Calculated properties

- MnCo$_{3}$ [P6$_{3}$/mmc, no. 194], (0001) biaxial strain, ε = -2%: DFT-r2SCAN magnetic moment per atom 2.2 μB/atom; vs experiment: unstrained Co0.75Mn0.25 (alloy, Fm-3m): saturation moment per atom = 0.5 μB (magnetisation)
- La$_{2}$CoAg [P2/m, no. 10]: PET-OMat-S (machine-learned potential) total energy with respect to the P21/m structure 50.91 meV/atom
- HfTiCSi [R3m, no. 160]: SevenNet-l3i5 (machine-learned potential) average volume per atom 14 Å³ per atom
- Sn$_{3}$PtS$_{7}$Te [R3m, no. 160], +2% strain applied along the [0001] axis: MACE-MPA-0 (machine-learned potential) energy difference ΔE with respect to the unstrained lattice 2.444 meV/atom, axial stress under uniaxial loading (tensile positive) 1.583 GPa
- CuInTe$_{2}$ [Pmn2$_{1}$, no. 31], (001) biaxial strain, ε = -3%: DFT-HSE06 calculated lowest direct bandgap 0.381 eV, energy difference ΔE with respect to the unstrained lattice 10.42 meV/atom, mean in-plane stress σ$_{∥}$ (positive = tensile) -1.865 GPa; vs experiment: unstrained CuInTe2 (I-42d): band gap = 0.95 eV
- PbH$_{3}$Br [Cmc2$_{1}$, no. 36]: DFT (LDA) softest optical mode frequency at q = 0 (negative if unstable) 23.18 1/cm, direction-averaged optical dielectric constant 5.293, n$_{∞}$ (orientational average) 2.301
- PtCoGa [C2/m, no. 12]: MACE-MPA-0 (machine-learned potential) formation energy per atom -0.3 eV per atom
- MgScTa [I4mm, no. 107], same cell size and shape as MgScZr: HSEsol calculated energy band gap 0.0 eV
- Ge$_{2}$H$_{4}$O$_{2}$SSe [Pc, no. 7]: DSH calculated lowest direct bandgap 4.820 eV
- BN [Fmm2, no. 42]: N12-SX calculated energy band gap 4.8 eV; vs experiment: BN (phase not stated): band gap = 6.0 eV (indirect)
- SrCuMnGe2 [I-4m2], +3% uniaxial strain along [001]: DFT-HSE06 (remark: doubtful) energy difference ΔE with respect to the unstrained lattice 4.670 meV/atom, axial stress under uniaxial loading (tensile positive) 2.552 GPa
- Rb$_{2}$CaMgSb$_{2}$ [I4mm, no. 107]: PET-MAD-S 1.6 (machine-learned potential) v$_{t}$ (polycrystal) 1.881 km s⁻¹, Debye temperature derived from elastic moduli 185.9 K
- RuCuAl$_{3}$ [I4mm, no. 107], shear strain of +6.75% between the [110] and [001] directions: r²SCAN-L electronic DOS in a window of about ±0.2 eV centered on the Fermi energy 0.266 states/eV per atom, energy difference ΔE with respect to the unstrained lattice 20.75 meV/atom, shearing stress 7.327 GPa
- PdPt$_{3}$Si$_{4}$ [Cm, no. 8]: DFT (LDA) (remark: doubtful: it includes the strain energy of another functional's geometry) formation energy per atom -0.7 eV per atom
- Pt$_{3}$Ni$_{4}$Cu [I4/mmm, no. 139]: DFT-r2SCAN (remark: doubtful; without LO-TO splitting) ω$_{max}$(Γ) 245 1/cm
- In$_{5}$AlP$_{6}$ [Pm, no. 6], biaxially strained by +2.25% in the (010) plane, cell otherwise fixed: DFT-HSE06 mean NN distance 2.524 Å, distance from indium to the closest atom in its first coordination shell 2.558 Å, maximum first-shell bond length around indium 2.641 Å
- BeCd3S4 [P-43m]: PET-MAD-S 1.6 (machine-learned potential) aggregate compressional wave velocity V$_{P}$ 4.775 km s⁻¹, v$_{t}$ (polycrystal) 2.352 km s⁻¹, Debye temperature derived from elastic moduli 280.4 K
- Au$_{2}$AlF$_{5}$ [Immm, no. 71]: DFT-PBEsol average volume per atom 13 Å³ per atom
- CrPt$_{12}$Zn$_{3}$ [P4/mmm, no. 123]: LDA (VWN) magnetic moment per atom 0.1 μB/atom
- Mg4Sc6HfZr [I4/mmm], -2% biaxial strain in the (001) plane: DFT-HSE06 average volume per atom 23 Å³ per atom
- Ga2TeS [P-3m1], +1.6% uniaxial strain along [1-100]: HSE06+D3 average volume per atom 27 Å³ per atom
- TiVRh [P2/c], at 5 GPa: DFT-PBEsol electronic DOS in a window of about ±0.4 eV centered on the Fermi energy 1.007 states/eV per atom
- LaAgPb [P63mc]: DFT-HSE06 bulk elastic modulus 61 GPa
- ordered Sn$_{0.5}$Si$_{0.5}$C$_{3}$ [Amm2, no. 38], -2% strain applied along the [010] axis: r²SCAN+rVV10 average volume per atom 15 Å³ per atom
- ReF6 [R-3], at 4 GPa: rev-vdW-DF2 magnetic moment per atom 0.1 μB/atom
- ZrIr$_{2}$Pt [P4/mmm, no. 123]: DFT-HSE06 calculated energy band gap 0.0 eV
- Ti$_{5}$Ru$_{3}$ [Im-3m, no. 229]: HSE12s average volume per atom 15 Å³ per atom
- Fe$_{2}$Co$_{3}$PtNi$_{2}$ [Cmmm, no. 65]: DFT-PBEsol electronic DOS in a window of about ±0.2 eV centered on the Fermi energy 0.837 states/eV per atom, DOS spin polarization near E$_{F}$ -52.29 %, largest local magnetic moment (spin contribution) 2.700 μB, orbital magnetic moment μ$_{L}$ of the most magnetic species 0.058 μB, G$_{VRH}$ 109.9 GPa, VRH-averaged elastic modulus E 285.1 GPa
- RuNi$_{5}$Si$_{6}$ [Pmm2, no. 25]: mBEEF electronic DOS in a window of about ±0.4 eV centered on the Fermi energy 0.255 states/eV per atom
- Ir$_{7}$RhNi$_{2}$ [P3m1, no. 156], -1.5% strain applied along the [0001] axis: MACE-MPA-0 (machine-learned potential) average volume per atom 14 Å³ per atom
- ordered Ba$_{0.5}$Sr$_{0.5}$ZrO$_{3}$ [R3m, no. 160], at 15 GPa: MACE-MPA-0 (machine-learned potential) average volume per atom 14 Å³ per atom
- Ag$_{7}$Pb$_{3}$ [C2/m, no. 12]: DFT-HSE06 formation energy per atom 0.1 eV per atom